We ran r2SCAN meta-GGA on Ga4GeO4 [Cmc21, #36] and found that its formation energy is -1.5 eV/atom.
We ran LAK on ordered Hf0.75Zr0.25O2 [I-42m, #121] (ε_biax = -1% in the (001) plane) (remark: doubtful) and found that its mean electron effective mass is 1.00 m_e.
In the lab, Co (P63/mmc) shows an ordered moment of 1.71 μB (powder, for Co). We ran AM05 on hcp cobalt [P63/mmc, #194] (udud magnetic order) and found that its density of states within about 0.4 eV of the Fermi level is 2.596 states/eV per atom, its largest spin moment on one atom is 0.000 μB and its energy relative to the parallel start is 189.4 meV per Co atom.
We ran mTASK on Ag3CuS2 [I41/a, #88] (ε_biax = -1.6% in the (001) plane) (remark: doubtful: the result may have an error that comes from the set-up or the analysis) and found that its mean electron effective mass is 0.54 m_e.
When RhGeS [P21/c, #14] is calculated with r2SCAN meta-GGA, the volume is 16 Å³/atom.
When ScNbMn4 [P4/mmm, #123] is calculated with DFT (PBEsol), the density is 7.499 g/cm³, the mean distance to the nearest neighbour is 2.423 Å, the lattice constant a is 2.756 Å, the lattice constant c is 10.43 Å and the mean distance from the Nb site to its 14 nearest neighbours is 2.827 Å.
We ran PET-OMat-S (machine-learned potential) on Sr3Al2Cd4 [C2/m] and found that its bulk modulus is 32 GPa.
We ran PET-OMAD-S (machine-learned potential) on Na2ZnSnSSe3 [Cm, #8] (remark: without LO-TO splitting) and found that its highest zone-center phonon frequency is 301 cm-1.
We ran DFT-LDA on BaSrSe2O8 [P-3m1, #164] and found that its lowest optical phonon at the zone centre (negative if imaginary) is -87.76 cm⁻¹.
When CuMnGaS3 [P1, #1] (up-up-down-down antiferromagnetic order) is calculated with TPSSh, the net magnetic moment is 0.0 μB/atom.
We ran DFT (PBEsol) on Ba2PtO2F2 [I4/mmm, #139] and found that its density of states within about 0.2 eV of the Fermi level is 0.430 states/eV per atom.
We ran r2SCAN meta-GGA on LaCoSn6 [P4/mmm] and found that its formation energy is 0.0 eV/atom.